{"compound": "Li2TcCl6", "space_group": "Cmmm", "method": "r2SCAN+rVV10", "density [g/cm³]": 2.80, "energy above competing phases [meV/atom]": 225, "cohesive energy [eV/atom]": 3.27, "states at Fermi level [per eV per atom]": 0.29}
{"compound": "AcBr3", "space_group": "P63/mmc", "method": "r2SCAN+D4", "volume [Å³ per atom]": 40.8, "expt.": "AcBr3 (P63/m): volume = 33.06 Å³/atom (diffraction)"}
{"compound": "Gd2Pd11Tl3", "space_group": "Pmmm", "method": "DFT-r2SCAN", "largest atomic moment [μB]": 7.02, "magnetisation [T]": 0.59, "size of the spin polarisation at Fermi level [%]": 7, "lead of parallel spins over the best other order [meV per magnetic atom]": 3}
{"compound": "KCrO2", "space_group": "Fd-3m", "method": "r2SCAN+U", "formation energy [eV per atom]": -1.97}
{"compound": "SiI2", "space_group": "P-1", "method": "r2SCAN+D4", "theoretical least direct gap [eV]": 2.27}
{"compound": "NbSeBr3", "space_group": "P2/c", "method": "DFT-HSE06", "theoretical least direct gap [eV]": 1.86}
{"compound": "KAs", "space_group": "P212121", "method": "r2SCAN+rVV10", "theoretical band gap [eV]": 1.00}
{"compound": "Si3As2P", "space_group": "Amm2", "method": "DFT-r2SCAN", "formation energy [eV per atom]": -0.12}
{"compound": "LiMnCr3S6", "space_group": "C2", "method": "DFT-r2SCAN", "net magnetic moment [μB per atom]": 1.27}
{"compound": "Na2Pb2Si2O9", "space_group": "Cmcm", "method": "DFT-r2SCAN", "formation energy [eV per atom]": -1.93}
{"compound": "PbGeTe2", "space_group": "Cm", "method": "r2SCAN+rVV10", "formation energy [eV per atom]": -0.24}
{"compound": "LiFeO2", "space_group": "P-4m2", "method": "r2SCAN+U", "volume [Å³ per atom]": 10.9}
{"compound": "Na2MnCl4", "space_group": "Pbam", "method": "r2SCAN+rVV10", "volume [Å³ per atom]": 21.9, "expt.": "volume = 22.66 Å³/atom (diffraction)"}
{"compound": "Fr5I3BrCl", "space_group": "R3m", "method": "r2SCAN+rVV10", "net magnetic moment [μB per atom]": 0.00}
{"compound": "Fe2IrTcO8", "space_group": "Imm2", "method": "DFT-r2SCAN", "net magnetic moment [μB per atom]": 0.00}
{"compound": "AgI", "space_group": "P42/ncm", "method": "DFT-HSE06", "theoretical least direct gap [eV]": 3.11, "expt.": "AgI (P63mc): band gap = 2.8 eV"}
{"compound": "NaPbF3", "space_group": "Cmcm", "method": "an optimally tuned hybrid (PBE-based, with a spin-orbit correction)", "theoretical excess of the least direct gap over the band gap, by the optimally tuned hybrid [eV]": 0.02}
{"compound": "NiBe8", "space_group": "I4/mmm", "method": "DFT-r2SCAN", "shear modulus [GPa]": 87, "Young's modulus [GPa]": 215}
{"compound": "I2O3", "space_group": "Cmcm", "method": "DFT-HSE06", "theoretical band gap [eV]": 1.69}
{"compound": "MnI2", "space_group": "I-42d", "method": "r2SCAN+U+rVV10", "volume [Å³ per atom]": 38.9}
{"compound": "BiTaO4", "space_group": "P2/c", "method": "DFT-r2SCAN", "formation energy [eV per atom]": -2.40}
{"compound": "O3-NiO2", "method": "DFT-r2SCAN", "net magnetic moment [μB per atom]": 0.00}
{"compound": "zircon-type TmCrO4", "method": "DFT-PBE", "bulk modulus [GPa]": 134}
{"compound": "Ce2Rh3PtSi4", "space_group": "Ibam", "method": "DFT-r2SCAN", "density [g/cm³]": 8.77, "energy above competing phases [meV/atom]": 32, "cohesive energy [eV/atom]": 5.97, "states at Fermi level [per eV per atom]": 0.76}